DFT results

Compound & Space group & Case & Method & Result & measured \\
\hline
YNbO$_4$ (yttrium niobate) & #115 & - & r2SCAN & calculated band-gap energy 2.1 eV & YNbO4 (monoclinic fergusonite, C2/c): band gap = 4.56 eV (powder, 300 K, diffuse reflectance) \\
LiTi$_3$S$_6$ & #164 & (0001) biaxial strain, ε = +3% & PBE+D3(BJ) & average DOS within approximately ±0.2 eV of the Fermi level 0.458 states/eV per atom; strain-induced change in total energy 16.42 meV/atom; average in-plane stress (tensile positive) 4.923 GPa & - \\